First-principles data

Q: What does PBEsol give for GaAl3SbAs3 [P3m1] (+2.4% biaxial strain in the (0001) plane)?
A: The mean atomic volume is 25.4 Å^3/atom.

Q: What does AM05 give for V4Mo3Ru2 [P-3m1] (at 4 GPa)?
A: The density of states within about 0.2 eV of the Fermi energy is 0.689 states/eV per atom.

Task: estimate the PET-OMat-S (machine-learned potential) result for TaW2Mo5 [P42/mmc].
Answer: GH 115.2 GPa, Young's modulus (Voigt–Reuss–Hill average) 300.5 GPa, highest Γ-point phonon frequency of the simulation cell 262.2 cm^-1, total-energy difference E − E(ordered I4/mmm) -0.875 meV atom⁻¹, ν (Hill average) 0.304 and polycrystalline longitudinal elastic wave velocity vl 5.564 km s⁻¹

Q: What does PBEsol give for La2TiZnAs2O2 [P-4m2, No. 115]?
A: The mean atomic volume is 18.6 Å^3/atom.

Task: estimate the PBEsol result for Ti6C3N2 [C2/m, No. 12] (-1% biaxial strain in the (010) plane).
Answer: mean atomic volume 10.4 Å^3/atom

Task: estimate the LDA (VWN) result for MgSn2Sb2 [R-3m, No. 166] (on the lattice of MgSn2As2).
Answer: calculated Eg 0.00 eV

Experiment gives unstrained CdO (Fm-3m) a volume of 12.94 Å³/atom (diffraction).
Q: What does PBEsol give for wurtzite CdO (-2% uniaxial strain along [11-20])?
A: The mean atomic volume is 16.2 Å^3/atom.

Task: estimate the HSE06 result for Sm2CrMoO8 [I-4m2] (+4.5% uniaxial strain along [001], other dimensions held).
Answer: net magnetization 1.00 μ_B/atom

Q: What does revM11 give for ZnSnSSe [P63mc, No. 186]?
A: The calculated lowest direct band-gap energy E_dir is 5.380 eV.

Measurements on unstrained Nb3Au2 (I4/mmm) find a volume of 17.34 Å³/atom (diffraction).
Task: estimate the OFR2 result for Nb3Au2 [I4/mmm, No. 139] (-1.5% uniaxial strain along [001]).
Answer: mean atomic volume 17.3 Å^3/atom

Task: estimate the PET-MAD-S 1.6 (machine-learned potential) result for Ca2AlNS2 [Cmc21, No. 36].
Answer: GH 29.66 GPa, Young's modulus (Voigt–Reuss–Hill average) 77.50 GPa, ν (Hill average) 0.306, polycrystalline longitudinal elastic wave velocity vl 6.625 km s⁻¹, transverse sound velocity vt of the polycrystalline aggregate 3.499 km s⁻¹ and Debye temperature (elastic) 421.0 K

Task: estimate the PET-OMAD-S (machine-learned potential) result for SrCuGe3 [I4mm, No. 107] (on the lattice of SrPdGe3).
Answer: second-order elastic constant C44 29.18 GPa, ν (Hill average) 0.322, polycrystalline longitudinal elastic wave velocity vl 3.777 km s⁻¹, transverse sound velocity vt of the polycrystalline aggregate 1.934 km s⁻¹ and Debye temperature (elastic) 236.9 K

Q: What does HSE06 give for Ca2Sn3O8 [C2/m, No. 12]?
A: The calculated lowest direct band-gap energy E_dir is 4.553 eV.

Task: estimate the r2SCAN+rVV10 result for Li2MoTe4 [I-42m, No. 121].
Answer: calculated lowest direct band-gap energy E_dir 0.778 eV

Q: What does PET-OMAD-S+D3(BJ) (machine-learned potential) give for MgHgZn2Te4 [Ama2, No. 40]?
A: The ΔHf is -0.34 eV per atom.

As measured, C22F14 (P21/c) has an optical gap of 1.78 eV (film, spectroscopic ellipsometry).
Task: estimate the DD-r2SCANH result for C22F14 [C2/m].
Answer: calculated lowest direct band-gap energy E_dir 4.269 eV

Task: estimate the r2SCAN result for Sr3MoO6 [P21/c, No. 14] (+1% biaxial strain in the (100) plane).
Answer: mean atomic volume 14.9 Å^3/atom

Q: What does TPSS give for SrAg2Ga3 [P6/mmm]?
A: The density of states within about 0.2 eV of the Fermi energy is 0.288 states/eV per atom.

Q: What does SOGGA11 give for BaAu2AlGa [Pmm2] (+1.2% shear strain between [010] and [001])?
A: The density of states within about 0.2 eV of the Fermi energy is 0.585 states/eV per atom.

Task: estimate the r2SCAN result for Au2PBi [I-42d, No. 122] (on the lattice of In2PBi).
Answer: mean distance to the closest neighbouring atom 2.612 Å and mean Au-site bond distance (CN = 4) 2.770 Å

Task: estimate the SOGGA11 result for Co2IrNi [P4/mmm, No. 123].
Answer: net magnetization 1.11 μ_B/atom

Task: estimate the BEEF-vdW result for Co6TiSi4 [P-6m2, No. 187] (remark: doubtful: it includes the strain energy of another functional's geometry).
Answer: ΔHf -0.50 eV per atom

Q: What does r2SCAN give for Sr3Sb2P [P-62m, No. 189] (+2.4% shear strain between [1-100] and [11-20])?
A: The E_strain is 1.211 meV atom⁻¹ and the τ is 0.468 GPa.

Q: What does r2SCAN+D3(BJ) give for CH8N4O4Se [P-1, No. 2]?
A: The theoretical density is 2.257 g/cm³, the mean distance to the closest neighbouring atom is 1.218 Å, the a-axis length is 6.223 Å, the lattice parameter b is 7.295 Å, the lattice parameter c is 7.822 Å and the mean Se-site bond distance (CN = 4) is 1.650 Å.

Q: What does r2SCAN give for chalcopyrite AgGaS2 [I-42d, No. 122] (-1.6% biaxial strain in the (100) plane)?
A: The direction-averaged hole mass mh (harmonic mean) is 0.546 m_0, the E_strain is 2.374 meV atom⁻¹ and the average in-plane normal stress (+ tensile, − compressive) is -1.041 GPa.

Task: estimate the PBEsol result for TiTaNbN3 [P3m1, No. 156].
Answer: mean atomic volume 10.1 Å^3/atom

Q: What does optB86b-vdW+SOC give for Pt4NiAg [P4/mmm, No. 123] (spins alternating (110) planes)?
A: The net magnetization is 0.00 μ_B/atom.

Task: estimate the r2SCAN result for IrCoNi4Al6 [I4mm].
Answer: a-axis length 4.032 Å, lattice parameter c 17.72 Å, theoretical density 7.466 g/cm³ and mean distance to the closest neighbouring atom 2.468 Å

Task: estimate the r2SCAN+D3(BJ) result for CdI2-type SiS2 [P-3m1, No. 164] (at 2 GPa) (remark: doubtful).
Answer: direction-averaged hole mass mh (harmonic mean) 0.585 m_0

Task: estimate the r2SCAN result for Gd2CrO6 [I-42m, No. 121] (on the lattice of Gd2MoO6).
Answer: maximum local spin moment 6.755 μ_B

Task: estimate the BEEF-vdW result for KAl2TaO6 [R-3, No. 148].
Answer: effective mass of electrons 1.41 m_0

Task: estimate the BEEF-vdW result for CrCu3 [Pm-3m, No. 221] (on the lattice of CrIr3).
Answer: B0 80 GPa